DFT results

DFT (r2SCAN) gives TaW₇ (C2/m) (under uniaxial strain of +1.6% in the [100] direction) a V/N of 16 A^3/atom.

PET-MAD-S 1.6 (machine-learned potential) predicts that Cd₂SnS₃ (P-3m1) has a V/N of 22 A^3/atom.

DFT-PBEsol gives Sr₂FePtO₆ (R-3) (remark: doubtful) a V/N of 12 A^3/atom.

DFT (r2SCAN) predicts that Cd2SeTe (Pmmn) has a V/N of 26 A^3/atom.

hybrid DFT (HSE06) gives Zn6CAs2 (P-31m) (at 10 GPa) a V/N of 15 A^3/atom.

In the lab, U2N3 (P-3m1) shows a volume of 13.82 Å³/atom (diffraction). OFR2 predicts that hexagonal U₂N₃ has a V/N of 13 A^3/atom.

PET-OMAD-S+D3(BJ) (machine-learned potential) gives MgHg₅SeTe₅ (P3m1) (under uniaxial strain of -0.75% in the [1-100] direction) a V/N of 32 A^3/atom.

Experimentally, unstrained LuZn (Pm-3m) has a volume of 21.27 Å³/atom (diffraction). DFT-PBEsol predicts that B2 LuZn (-2.4% (001) biaxial strain) has a V/N of 20 A^3/atom.

DFT-PBEsol predicts that Fe₇Sn (I4/mmm) has a V/N of 12 A^3/atom.

GFN1-xTB (tight binding) gives Pt₆Se (R-3m) a V/N of 17 A^3/atom.

In the lab, Li2Si3O7 (Pbcm) shows a volume of 11.95 Å³/atom (298 K, diffraction). r²SCAN+rVV10 predicts that Li₂Si₃O₇ (Pbcm) has a V/N of 12 A^3/atom.

PET-MAD-S 1.6 (machine-learned potential) gives BaSrHfS4 (Cmmm) (+1% biaxial strain in the (001) plane) a V/N of 27 A^3/atom.